Q: What does DFT (r2SCAN) give for hexagonal MnPtGa (P6₃/mmc)?
A: The maximum local moment m_max is 4.03 μ_B, the magnetisation μ_0M is 1.05 T and the abs(P(E_F)) is 2 %.
When MnPtGa (P63/mmc) is measured, the saturation moment per atom is 1.05 μB (Ni2In type, powder, magnetometry).